{"compound": "ScTa3Zr2", "space_group": "P-62m", "method": "r2SCAN+SOC", "density of states within about 0.2 eV of the Fermi level [states/eV per atom]": 1.236}
{"compound": "SiGeO4", "space_group": "Cm", "method": "DFT (r2SCAN)", "formation energy [eV/atom]": -2.36}
{"compound": "CsRbF2", "space_group": "P4/mmm", "method": "DFT (LDA)", "formation energy [eV/atom]": -2.95}
{"compound": "ZrTiCu2Si4", "space_group": "P4mm", "method": "BLYP", "formation energy [eV/atom]": -0.28}
{"compound": "SnCdTe2", "space_group": "P3m1", "method": "rVV10", "volume [Å³/atom]": 38.0}
{"compound": "Y3InN", "space_group": "Pm-3m", "system": "+2.25% biaxial strain in the (001) plane", "method": "hybrid DFT (HSE06)", "density of states within about 0.2 eV of the Fermi level [states/eV per atom]": 0.369, "energy relative to the unstrained cell [meV/atom]": 13.60, "mean in-plane stress, positive in tension [GPa]": 4.169}
{"compound": "Al2AsSb", "space_group": "R3m", "method": "DFT (r2SCAN)", "hole mass (harmonic mean over directions) [m_e]": 0.226}
{"compound": "Ti2MoSn", "space_group": "Cmcm", "method": "DFT (PBEsol)", "remark": "doubtful", "electron-phonon coupling constant λ": 0.184, "electrons' mean free path at 300 K [nm]": 6.973}
{"compound": "Na2MgSnSe4", "space_group": "I-4", "system": "at 1 GPa", "method": "hybrid DFT (HSE06)", "volume [Å³/atom]": 28.5}
{"compound": "InAsO4", "space_group": "I41/a", "method": "r2SCAN+rVV10", "electron effective mass [m_e]": 0.23}
{"compound": "SrCaZn", "space_group": "P4/nmm", "method": "PET-MAD-S 1.6 (machine-learned potential)", "lowest optical phonon at the zone centre (negative if imaginary) [cm⁻¹]": 69.30}
{"compound": "VZr2", "space_group": "P6/mmm", "method": "DFT (r2SCAN)", "magnetic moment [μB/atom]": 0.45}
{"compound": "Sr3OS2", "space_group": "P-3m1", "method": "DFT (r2SCAN)", "theoretical band gap [eV]": 2.84}
{"compound": "YIn2S3", "space_group": "P-3m1", "system": "on the lattice of YSc2S3", "method": "TM", "density of states within about 0.2 eV of the Fermi level [states/eV per atom]": 0.512}
{"compound": "InGa3P3Sb", "space_group": "R3m", "system": "+0.5% biaxial strain in the (0001) plane", "method": "DFT (r2SCAN)", "lattice constant a [Å]": 4.076, "lattice constant c [Å]": 39.81, "density [g/cm³]": 4.685, "mean distance to the nearest neighbour [Å]": 2.428, "shortest distance from Sb to its first shell of neighbours [Å]": 2.562, "longest distance from Sb to its first shell of neighbours [Å]": 2.644}
{"compound": "Rb2LiSb", "space_group": "F-43m", "method": "evGW0@r2SCAN", "theoretical smallest direct gap [eV]": 1.962}
{"compound": "MgHf3N", "space_group": "Pm-3m", "method": "DFT (PBEsol)", "density of states within about 0.2 eV of the Fermi level [states/eV per atom]": 0.502, "shear modulus (Hill average) [GPa]": 76.10, "Young's modulus (Hill average) [GPa]": 195.1, "elastic constant C11 [GPa]": 255.0, "elastic constant C12 [GPa]": 96.47, "elastic constant C44 [GPa]": 74.07}
{"compound": "Sn3SiGe", "space_group": "R3m", "method": "optB88-vdW", "volume [Å³/atom]": 30.6}
{"compound": "TiTa2Nb3", "space_group": "P4/mmm", "method": "HISS", "theoretical band gap [eV]": 0.00}
{"compound": "rhombohedral BaTiO3", "space_group": "R3m", "system": "+1% biaxial strain in the (10-10) plane", "method": "DFT (r2SCAN)", "volume [Å³/atom]": 13.2, "observed": "unstrained BaTiO3 (R3m): volume 12.85 Å³/atom (diffraction)"}
{"compound": "TiO2", "space_group": "Pmmn", "method": "WC", "theoretical band gap [eV]": 3.06, "observed": "TiO2 (anatase, I41/amd): band gap 3.29 eV"}
{"compound": "CsRb2KS2", "space_group": "P-4m2", "system": "+2.4% uniaxial strain along [100]", "method": "hybrid DFT (HSE06)", "theoretical smallest direct gap [eV]": 2.901}
{"compound": "BeHgCdTe3", "space_group": "Imm2", "system": "on the lattice of BeHgZnTe3", "method": "DFT (PBEsol)", "theoretical smallest direct gap [eV]": 0.812}
{"compound": "RbKAuP", "space_group": "P21/m", "method": "DFT (PBEsol)", "remark": "doubtful", "mean electronic relative permittivity": 6.965, "long-wavelength refractive index (mean over directions)": 2.639}